DFT results

Experiment gives PbS (Fm-3m) a highest zone-centre phonon of 65 cm⁻¹ (at 300 K). At the rSCAN level, galena (PbS) (Fm-3m, No. 225) (remark: without LO-TO splitting) shows a highest Γ-point phonon frequency of 65 cm^-1.
When Mo (Im-3m) is measured, the bulk modulus is 264 GPa (bcc). According to DFT (PBE), Mo has a bulk modulus B<sub>0</sub> of 261 GPa.
At the SCAN level, fluorite-type Al<sub>2</sub>Cu (started as I4/mmm) (remark: doubtful: it includes the strain energy of another functional's geometry) shows an energy difference ΔE with respect to the Fm-3m phase of -0.83 meV/atom.
According to HSE06@PBE, BrCl<sub>3</sub>K<sub>4</sub> (Pmmm, No. 47) (+2.4% biaxial strain in the (010) plane, other dimensions held) has a calculated E<sub>g</sub> (direct) of 5.863 eV.
At the PET-OMat-S (machine-learned potential) level, Co<sub>3</sub>Ni<sub>4</sub>Ge<sub>4</sub> (cobalt nickel germanide) (P3m1, No. 156) shows a bulk modulus B<sub>0</sub> of 166 GPa.
At the DFT-LDA level, CuPt-ordered AlAs<sub>2</sub>Ga (R3m, No. 160) (+1.5% uniaxial strain along [0001]) shows a lowest q = 0 optical phonon frequency ν<sub>opt</sub> (minus sign if imaginary) of 66.50 cm^-1.
At the DFT (PBEsol) level, InAlO<sub>3</sub> (indium aluminum oxide) (R3, No. 146) (-1% biaxial strain in the (0001) plane) shows a relative change in the (0001) interplanar spacing of 0.666 %.
At the HSE06@PBE level, Mg2ZnO3 (P-3m1) (+1% uniaxial strain along [0001]) shows a calculated E<sub>g</sub> of 4.6 eV.
At the DFT (PBEsol) level, MnNiH<sub>4</sub> (manganese nickel hydride) (P4/mmm, No. 123) shows a V/N of 6 Å3/atom.
According to DFT (r2SCAN), TaCrN<sub>2</sub> (tantalum chromium nitride) (Imm2, No. 44) has an E<sub>f</sub> of -0.9 eV atom⁻¹.
According to DFT (PBEsol), AlAsPTl (R3m, No. 160) (remark: without LO-TO splitting) has a highest Γ-point phonon frequency of 408 cm^-1.
According to DFT (r2SCAN), the Mo-Ru compound MoRu (P-6m2, No. 187) (at 5 GPa) has an electronic density of states near the Fermi level (within about 0.2 eV) of 0.834 states/eV per atom and an average Fermi velocity of 5.389 10⁵ m/s.
At the DFT (PBE) level, CNZr<sub>2</sub> (P-3m1, No. 164) shows an electronic density of states near the Fermi level (within about 0.4 eV) of 0.236 states/eV per atom and an E − E(P3m1 ordering) of 16.64 meV/atom.
According to DFT (r2SCAN), SrPbTi<sub>2</sub>O<sub>6</sub> (strontium lead titanium oxide) (P4/mmm, No. 123) (+2.4% biaxial strain in the (001) plane, other dimensions held) (remark: doubtful) has a conduction-band effective mass of 0.71 mₑ.
At the DFT (PBEsol) level, HfN<sub>2</sub>OZr (Cm, No. 8) (+3% biaxial strain in the (010) plane) shows a conduction-band effective mass of 1.82 mₑ.
At the PBE+U level, CaFe<sub>3</sub>Cr<sub>4</sub>O<sub>12</sub> (calcium iron chromium oxide) (Im-3, No. 204) shows an E<sub>f</sub> of -2.1 eV atom⁻¹.
In experiments on MgS (Fm-3m), the highest zone-centre phonon is 240 cm⁻¹ (infrared spectroscopy). At the SevenNet-l3i5+D3(BJ) (machine-learned potential) level, MgS (magnesium sulfide) (P6<sub>3</sub>mc, No. 186) (remark: without LO-TO splitting) shows a highest Γ-point phonon frequency of 417 cm^-1.
At the DFT (PBE) level, the Ti-Cu-Al compound Ti<sub>7</sub>Cu<sub>3</sub>Al<sub>4</sub> (P4mm, No. 99) shows an E<sub>f</sub> of -0.3 eV atom⁻¹.
At the MACE-MPA-0 (machine-learned potential) level, Ba2ZrHfO6 (Fm-3m) shows an E<sub>f</sub> of -3.5 eV atom⁻¹.
At the PBE+U level, CsZnCoF<sub>6</sub> (cesium zinc cobalt fluoride) (Imma, No. 74) shows a V/N of 16 Å3/atom.
At the DFT-LDA level, CdMgV2O7 (C2) shows an E<sub>f</sub> of -2.5 eV atom⁻¹.
According to DFT (PBEsol), WRu3O8 (R-3) has a V/N of 10 Å3/atom.
Experimentally, Cs2NaBiF6 (Fm-3m) has a volume of 19.40 Å³/atom (diffraction). According to DFT (PBEsol), elpasolite Cs2NaBiF6 (Fm-3m) has a V/N of 19 Å3/atom.
According to DFT (PBE), a nanosheet of SnSe<sub>2</sub> (tin selenide) (on the lattice of WSe2) has an electronic density of states near the Fermi level (within about 0.4 eV) of 0.490 states/eV per atom.
According to WC, MgCdZn2O4 (Pm) (+1.5% shear strain between [100] and [010]) has a conduction-band effective mass of 0.16 mₑ.
As measured, MgZnO2 (alloy, P63mc) has a band gap of 4.5 eV (film). According to HSE06@PBE, MgZnO<sub>2</sub> (magnesium zinc oxide) (C2/m, No. 12) has a calculated E<sub>g</sub> (direct) of 4.221 eV.
In the lab, TaVO5 (Pnma) at ambient pressure shows a volume of 16.19 Å³/atom (diffraction). According to DFT (PBE), TaVO<sub>5</sub> (tantalum vanadium oxide) (I4mm, No. 107) (at 2 GPa) has a V/N of 17 Å3/atom.
According to rSCAN, YBi<sub>2</sub>FeO<sub>6</sub> (yttrium bismuth iron oxide) (R3, No. 146) (on the lattice of LaBi2FeO6) has a total magnetic moment per atom of 0.5 μB/atom.
At the DFT (PBEsol) level, Co<sub>2</sub>PtNiGe<sub>8</sub> (cobalt platinum nickel germanide) (C2/m, No. 12) (+0.8% biaxial strain in the (001) plane) shows an electronic density of states near the Fermi level (within about 0.4 eV) of 0.340 states/eV per atom, an energy relative to the unstrained structure of 1.017 meV/atom and an average in-plane stress (tensile positive) of 1.362 GPa.
At the DFT (PBE) level, L10 PdZn (-0.8% uniaxial strain along [001]) shows a lowest q = 0 optical phonon frequency ν<sub>opt</sub> (minus sign if imaginary) of 145.4 cm^-1.
At the DFT (PBE) level, SnSi2 (Fm-3m) shows an E<sub>f</sub> of 0.7 eV atom⁻¹.
According to DFT (PBEsol), Co2NiCu2 (Imm2) (+1% biaxial strain in the (010) plane, other dimensions held) has a total magnetic moment per atom of 0.8 μB/atom.